Calculated properties

1. MgMoN$_2$ (space group P6$_3$mc, hexagonal): PET-OMAD-S (machine-learned potential) volume per atom 10.7 A^3/atom; vs expt.: MgMoN2 (P63/mmc): volume 9.68 Å³/atom (298 K, diffraction)
2. Li$_7$Cu (space group Fm$\bar{3}$m, cubic): HSE calculated band gap 0.00 eV
3. Cs$_2$GeClBr$_3$ (space group Immm, orthorhombic): rSCAN (remark: doubtful) reflectivity at 589 nm 17.01 %, k at 589 nm 0.555
4. PbBi$_2$S$_4$ (space group R$\bar{3}$m, rhombohedral), -2% (0001) biaxial strain: HSE calculated lowest direct band-gap energy E$_{dir}$ 1.406 eV
5. CrAl (space group Fd$\bar{3}$m, cubic): mBEEF maximum local spin moment 3.008 μ_B
6. GeSn$_3$O$_8$ (space group P2/m, monoclinic): GGA-PBEsol calculated lowest direct band-gap energy E$_{dir}$ 0.872 eV
7. Cs$_2$PdNiH$_6$ (space group P$\bar{3}$m1, trigonal): MACE-MPA-0 (machine-learned potential) formation energy -0.26 eV/atom
8. NS$_2$ (space group P4$_2$nm, tetragonal): TASK calculated band gap 1.80 eV
9. Zr$_2$BiSb$_3$ (space group Fmm2, orthorhombic): r²SCAN calculated band gap 0.00 eV
10. Co2Al3 (space group P-3m1): rMGGAC density of states within about 0.2 eV of the Fermi energy 0.780 states/eV per atom
11. Pb$_2$Zn$_3$S$_2$Se$_3$ (space group Imm2, orthorhombic): GGA-PBEsol (remark: doubtful: the gap is so narrow that the bands may be crossed or inverted) calculated band gap 0.07 eV
12. PtTiNb$_2$S$_8$ (space group P3m1, trigonal), at a pressure of 1.5 GPa: HSE06+D3(BJ) density of states within about 0.4 eV of the Fermi energy 0.281 states/eV per atom
13. K$_5$CuAs$_2$ (space group R$\bar{3}$m, rhombohedral): HSE calculated lowest direct band-gap energy E$_{dir}$ 1.442 eV
14. InZr$_3$Bi$_5$ (space group P6/mmm, hexagonal): PET-OMat-S (machine-learned potential) formation energy -0.10 eV/atom
15. rutile SnO$_2$ (space group P4$_2$/mnm, tetragonal), -2.25% (100) biaxial strain: GLLB-SC electron band mass 0.27 m₀; vs expt.: unstrained SnO2 (P42/mnm): electron mass 0.3 m_e (density-of-states)
16. Hf$_2$Ti$_3$Fe (space group R$\bar{3}$m, rhombohedral): GGA-PBEsol formation energy -0.14 eV/atom
17. TiHfCN (space group R3m), on the lattice of VHfCN: GGA-PBEsol density of states within about 0.2 eV of the Fermi energy 0.277 states/eV per atom, Fermi velocity averaged over the Fermi surface 7.031 10⁵ m/s
18. LiFeBr$_2$I$_2$ (space group C2, monoclinic), -0.75% (001) biaxial strain: vdW-DF2 directionally averaged hole effective mass (harmonic mean) 2.242 m₀, maximum local spin moment 3.533 μ_B
19. KH (space group Fm$\bar{3}$m, cubic): GGA-PBEsol bulk modulus 15 GPa; vs expt.: bulk modulus 15.6 GPa (powder, high-pressure X-ray diffraction)
20. AgPtB (space group P$\bar{3}$m1, trigonal), -2% strain applied along the [11$\bar{2}$0] axis: HSE12s calculated band gap 0.00 eV
21. quaternary Heusler MnFeCoGa (space group F-43m), +1.5% biaxial strain in the (001) plane: r²SCAN density of states within about 0.2 eV of the Fermi energy 0.673 states/eV per atom, Fermi velocity averaged over the Fermi surface 3.358 10⁵ m/s, electron spin polarization in an energy window around E$_F$ -39.80 %, maximum local spin moment 3.212 μ_B, ΔE vs. the undeformed cell -19.48 meV atom⁻¹, mean in-plane normal stress in the tension-positive convention -6.410 GPa
22. RuO$_4$ (space group C2/c, monoclinic), uniaxially strained by +1.5% along [100], zero transverse strain: HSE06+D3(BJ) calculated lowest direct band-gap energy E$_{dir}$ 3.588 eV, median energy of optical transitions 6.343 eV
23. TeO$_2$H$_2$ (space group P4/mmm, tetragonal): r2SCAN+D3(BJ) reflectivity at 589 nm 41.61 %, refractive index n (λ = 589 nm) 0.358, k at 589 nm 0.781, refractive index n (λ = 193 nm) 1.198, k at 193 nm 0.529
24. Ca$_2$MnO$_3$ (space group Immm, orthorhombic), +3.6% strain applied along the [010] axis: rigid-ion Morse (force field) ΔE vs. the undeformed cell 10.54 meV atom⁻¹, stress along the uniaxial loading direction (positive for tension) 6.799 GPa